SrHgSiTe4 in I222 / r2SCAN / average volume per atom 34.4 Å3/atom
ScZrNi in Fmmm / PBE / average volume per atom 18.6 Å3/atom
CeRhAl4Si2 in P4/mmm / PBE / average volume per atom 17.9 Å3/atom
AgO in I41/amd / PBE / average volume per atom 13.3 Å3/atom; vs experiment: AgO (C2/c): volume 13.33 Å³/atom (diffraction)
FeSiS in P21/c / PBE / average volume per atom 13.2 Å3/atom
ZrRu3B2 in P6/mmm / r2SCAN / average volume per atom 12.6 Å3/atom
PbThF6 in C2 / r2SCAN+rVV10 / average volume per atom 13.8 Å3/atom
Hf6Ni8Be15 in Fm-3m / r2SCAN / average volume per atom 11.2 Å3/atom